DFT results

calcium titanate-type magnesium aluminum oxide | DD-r2SCANH | computed Eg^dir 8.910 eV
AlSI (P21/m) | MS1 | computed Eg^dir 1.931 eV
HfSc2BaO6 (P4/mmm) | r2SCAN0 | computed Eg^dir 3.898 eV
rock-salt SrO (Fm-3m) | PBEsol | computed Eg^dir 3.236 eV; vs expt.: smallest direct gap = 5.79 eV (at X, at an unstated temperature, by optical measurements, on a single crystal)
C6H4BCl3N2S (C2/m) | DD-r2SCANH | computed Eg^dir 4.191 eV
AuTlSe (Cmcm) | HSE06 | computed Eg^dir 1.115 eV
K2BeSiTeSe3 (P1) | HSE06 | computed Eg^dir 3.566 eV
IrCoV2Si2 (P-4m2), +1% [110] uniaxial strain | HSE06 | computed Eg^dir 1.301 eV | strain energy 0.968 meV per atom | uniaxial stress (tension positive) 2.228 GPa
Mo2O2ICl7 (P1), external pressure of 0.5 GPa | M06-SX | computed Eg^dir 1.493 eV
Zn3HgS4 (P3m1), +2% isotropic strain within the (0001) plane | HSE06 | computed Eg^dir 1.913 eV | directionally averaged hole effective mass (harmonic mean) 0.506 m0
SiC (P3m1) | evGW0@PBEsol | computed Eg^dir 3.514 eV; vs expt.: SiC (3C, F-43m): smallest direct gap = 6.0 eV (298 K)
C22H10Cl4N2 (P-1), external pressure of 4 GPa | r2SCAN+D3(BJ) | computed Eg^dir 1.419 eV